Computed values

Ir2P (diiridium phosphide) in Fm-3m, No. 225, (111) surface, 16.1 Å film / rev-vdW-DF2 / computed band gap: 0.00 eV
ordered Si0.5Ge0.5O2 in P6_3, No. 173 / HSE / computed band gap: 6.11 eV
AlAsBa2 in Amm2, No. 38, (010) surface, 12.7 Å film / GGA-PBEsol / computed band gap: 0.00 eV
Al5GaSe6, two-dimensional crystal / HSE03 / computed band gap: 2.57 eV
ordered Ga0.2Al0.8As in R3m, No. 160, (11-20) surface, 4.1 Å film / GGA-PBE / computed band gap: 1.85 eV
AlGa2P3 in P3m1, No. 156, (11-20) surface, 7.7 Å film / HSE06@PBE / computed band gap: 1.95 eV
gamma-yttrium disilicate in P2_1/c, No. 14 / HSE06@PBE / computed band gap: 6.78 eV
Ag3Au, (0001) surface slab, about 7 Å thick, with Pt for the outermost Ag / GGA-PBE / computed band gap: 0.00 eV
AlInPSb in R3m, No. 160, (11-20) surface, 8.5 Å film / HSE06@PBE / computed band gap: 1.71 eV
AsNbPTa in Imm2, No. 44, (010) surface, 3.4 Å film / GGA-PBE (remark: doubtful: the gap is so narrow that the bands may be crossed or inverted) / computed band gap: 0.10 eV
SnPS3 in R-3, sheet, 1 layer / PBE0@PBE / computed band gap: 2.98 eV
Al2GeSiO7 in Cm, (010) surface, 7.8 Å film / HSE06@PBE / computed band gap: 4.73 eV
ordered Si0.25Ge0.75 in P-4m2, No. 115 / WC / computed band gap: 0.17 eV
α-sodium aluminate / optB86b-vdW / computed band gap: 5.11 eV
In4S2SeTe in P3m1, No. 156 / PBE0 / computed band gap: 1.47 eV
Al2AsGaP2 in P3m1, No. 156, (11-20) surface, 7.8 Å film / HSE06@PBE / computed band gap: 1.88 eV
KLi4NbO5 in P-1, No. 2 / HSE06@PBE / computed band gap: 6.13 eV
Al4PSb2As in Cm / GGA-PBE / computed band gap: 0.94 eV
SnO in Pmn21, sheet, 2 layers / DFT-LDA / computed band gap: 1.96 eV; vs lab value: SnO (P4/nmm): optical gap 4.2 eV (nanostructure, 1 layer, electron energy-loss onset)
NOTi2 in R-3m, No. 166 / BLYP / computed band gap: 0.00 eV
AgAl in R-3m, (0001) surface, 9.0 Å film / GGA-PBEsol / computed band gap: 0.00 eV
AuHgITe in Pmma, No. 51 / GGA-PBEsol / computed band gap: 0.19 eV
Hf2Se6Zr in C2/m, No. 12 / HSE06@PBE / computed band gap: 0.95 eV
rhombohedral cesium germanium bromide, (11-20) surface, 8.0 Å film / PBE0@PBE / computed band gap: 4.12 eV
stishovite (silica) in P4_2/mnm, No. 136, (001) surface, 5.4 Å film / GGA-PBE / computed band gap: 4.27 eV; vs lab value: bulk SiO2 (P42/mnm): optical gap 8.75 eV (single crystal, 290 K, optical absorption threshold)
wurtzite zinc telluride in P6_3mc, No. 186, (10-10) surface, 14.8 Å film / HSE06@PBE / computed band gap: 2.48 eV; vs lab value: ZnTe (P63mc): band gap 2.3 eV (nanostructure, micro-photoluminescence of single nanowires at room temperature)
Cu2AlInSe4 in I-4 / HSE / computed band gap: 1.31 eV
NaCl (sodium chloride) / HSE06@PBE / computed band gap: 6.50 eV; vs lab value: band gap 8.5 eV (NaCl structure, approximate value)
rock-salt silver chloride, (110) surface, 9.6 Å film / PW91 / computed band gap: 0.85 eV; vs lab value: bulk AgCl (Fm-3m): band gap 3.25 eV
GeS3Sn in P2_1/c, No. 14 / PBE0 / computed band gap: 2.74 eV; vs lab value: band gap 2.23 eV
HSi3, two-dimensional crystal, with F for the outermost H / HSE / computed band gap: 1.59 eV
AgCeSb2 in P4/nmm, No. 129 / GGA-PBEsol / computed band gap: 0.00 eV; vs lab value: band gap 0 eV (a metal, no gap)